GGA-PBEsol gives WLaSr2O6 (space group C2/m) (biaxial ε_∥ = -0.5%, (001) plane) an average volume per atom of 14.7 Å³/atom.
rev-vdW-DF2 predicts that PtTiS2Se2 (space group P-3m1) has an average volume per atom of 20.1 Å³/atom.
r2SCAN+SOC predicts that Ti2WNb3C6 (space group P-3m1) has an average volume per atom of 10.7 Å³/atom.
GGA-PBEsol predicts that Fe3Co3Ni (space group Fmm2) has an average volume per atom of 10.8 Å³/atom.
SevenNet-l3i5 (machine-learned potential) predicts that wurtzite CdO (space group P63mc) (started as wurtzite) has an average volume per atom of 17.1 Å³/atom. In the lab, CdO (Fm-3m) shows a volume of 12.94 Å³/atom (diffraction).
SevenNet-0 (machine-learned potential) gives SnBaS3 (space group Pm-3m) (at p = 12 GPa) an average volume per atom of 22.7 Å³/atom.
r²SCAN predicts that Ga5IrLa (space group P4/mmm) has an average volume per atom of 19.5 Å³/atom.
r2SCAN+D3(BJ) gives C26H8Br2F14N2O4 (space group P-1) (at p = 2 GPa) an average volume per atom of 10.1 Å³/atom. In experiments on C26H8Br2F14N2O4 (P-1) at ambient pressure, the volume is 11.57 Å³/atom (100 K, diffraction).